How well do first-principles methods describe NaBa3Ru2O9 (P63/mmc)?

Volume. Calculations give 14.38 Å³/atom with r2SCAN. Experiment gives 14.40 Å³/atom (293 K, diffraction).